Calculated properties

| crystal | space group | system | theory | remark | result | expt. |
|---|---|---|---|---|---|---|
| RbNiCl3 | #194 | ε_biax = -0.75% in the (0001) plane | B3LYP | - | highest spin moment of any atom 1.634 μB | unstrained RbNiCl3 (P63/mmc): ordered moment 1.3 μB (for Ni, neutron diffraction) |
| ordered Hg0.5Zn0.5Br2 | - | two-dimensional crystal | MS2 | - | EA 4.6 eV | - |
| Ba2S3 | #109 | uniaxial strain ∥ [001]: +3% | GLLB-SC | - | calculated minimum vertical band gap 3.135 eV | - |
| Au3Ag2Cu2Al2 | #156 | cell parameters taken from Au3Ag2Cu2In2 | PBE | - | N(E) within ~0.2 eV of E_F 0.291 states/eV per atom | - |
| ordered Zr0.5Ti0.5Cl4 | #3 | ε_biax = +1% in the (001) plane | r2SCAN+D3(BJ) | - | lattice parameter along the a axis 6.132 angstrom; b-axis length 7.333 angstrom; lattice parameter c 6.183 angstrom; density 2.666 g/cm³; average nearest-neighbor distance 2.325 angstrom; smallest first-neighbour distance of titanium 2.180 angstrom | - |
| Ta2S5 | #55 | - | WC | doubtful: it includes the strain energy of another functional's geometry | ΔE_f -0.7 eV/atom | - |
| CdRhPtBi | #216 | - | MACE-MPA-0 (machine-learned potential) | - | lowest ω_opt(Γ) (< 0 if imaginary) 62.93 cm^-1 | - |
| Ge4S2SeTe | #6 | ε_biax = +3% in the (001) plane | GW (G0W0 from PBEsol) | - | calculated VBM–CBM gap 1.1 eV | - |
| Nb2WVO8 | #12 | ε_biax = -0.8% in the (100) plane | PBE | not the ground state | V/N 11 Å³ per atom | - |
| Pb2CaMoO6 | #225 | cell parameters taken from Ba2CaMoO6 | r2SCAN | - | calculated VBM–CBM gap 2.0 eV | - |
| W2NbCrN4 | P3m1 | -2% biaxial strain in the (0001) plane | r2SCAN | doubtful | strain energy per atom 19.27 meV atom⁻¹ | - |
| Na2SiBrI5 | #107 | - | MACE-MPA-0 (machine-learned potential) | - | lowest ω_opt(Γ) (< 0 if imaginary) -32.63 cm^-1 | - |
| W2ReO9 | #65 | - | LDA | - | lowest ω_opt(Γ) (< 0 if imaginary) 30.18 cm^-1 | - |
| MnCoNiGe | #216 | - | PBE | - | N(E) within ~0.2 eV of E_F 0.924 states/eV per atom; avg. Fermi velocity v_F 2.895 10⁵ m/s; DOS spin polarization near E_F -46.06 %; highest spin moment of any atom 3.309 μB | - |
| Cu3CoNi2P3 | Amm2 | -0.5% biaxial strain in the (010) plane | PBE | - | maximum first-shell P–neighbour separation r_max 2.520 angstrom | - |
| Ru2Cu3 | #166 | ε_biax = -1% in the (0001) plane | PBEsol | - | calculated VBM–CBM gap 0.0 eV | - |
| SrZnF4 | P4/mmm | - | PBEsol | - | m_e* 0.48 m₀ | - |
| MnPdPt2 | P4mm | on the lattice of MnPdCo2 | r2SCAN | - | net spin moment 1.0 Bohr magnetons per atom | - |
| PbSi5N8 | R-3m | +4.5% biaxial strain in the (0001) plane, other dimensions held | PBEsol | doubtful | ε_∞ (isotropic average) 6.902 | - |
| Ga3AlAs2Sb2 | #25 | - | SevenNet-0 (machine-learned potential) | - | V/N 27 Å³ per atom | - |
| rutile-type RuO2 | - | P = 9 GPa | LAK | - | V/N 10 Å³ per atom | RuO2 (P42/mnm) at ambient pressure: volume 10.45 Å³/atom (diffraction) |
| HgIn | #187 | - | PBEsol+SOC | doubtful | avg. Fermi velocity v_F 11.46 10⁵ m/s | - |
| Ta2NbN3 | #44 | +2.4% (001) biaxial strain, out-of-plane dimension fixed | MACE-MPA-0 (machine-learned potential) | - | strain energy per atom 25.67 meV atom⁻¹; direction-averaged in-plane stress σ_ip (positive for tension) 13.73 GPa | - |
| AlSc2N3 | #71 | uniaxial strain ∥ [001]: -0.5% | PBE | - | lattice parameter along the a axis 3.086 angstrom; b-axis length 4.474 angstrom; lattice parameter c 9.190 angstrom; density 4.160 g/cm³; average nearest-neighbor distance 2.137 angstrom; smallest first-neighbour distance of scandium 2.173 angstrom | - |